DFT results

Calculations on triclinic AlInHg2I4 [P1] (+0.75% (001) biaxial strain) with HSE06 yield an average volume per atom of 44.6 Å^3/atom.

With PBEsol, we obtain for trigonal V2LuK3O8 [P-3m1] an average volume per atom of 15.8 Å^3/atom. Experimentally, V2LuK3O8 (P-3m1) has a volume of 16.07 Å³/atom (293 K, diffraction).

Calculations on Ca4SbCl5 [Immm] with rMS-RPBEl yield an average volume per atom of 30.4 Å^3/atom.

Calculations on MnVCo6Al4 [I4/mmm] with r2SCAN (remark: doubtful) yield an average volume per atom of 11.6 Å^3/atom.

With HSE12, we obtain for cubic Na2KP [Fm-3m] an average volume per atom of 23.1 Å^3/atom.

Calculations on tetragonal Cu4Cd4As3P [I4mm] with vdW-DF3-opt2 yield an average volume per atom of 17.7 Å^3/atom.

With LDA, we obtain for monoclinic HfCl2Br2 [P2/c] an average volume per atom of 26.8 Å^3/atom.

With r2SCAN, we obtain for cubic AgPd4Sr [F-43m] an average volume per atom of 18.4 Å^3/atom.

With PBEsol, we obtain for tetragonal silicon diselenide (SiSe2) [I-42d] an average volume per atom of 25.4 Å^3/atom. Experimentally, SiSe2 (Ibam) has a volume of 28.28 Å³/atom (diffraction).

Calculations on tetragonal MgZr2Sc [I-4m2] with HSE06 yield an average volume per atom of 22.8 Å^3/atom.

Calculations on cubic GaCuY2 [Fm-3m] with HSE06 yield an average volume per atom of 22.3 Å^3/atom.

With r2SCAN, we obtain for orthorhombic ordered Ge0.5Si4.5C [Pmm2] (+0.8% strain applied along the [100] axis) an average volume per atom of 16.6 Å^3/atom.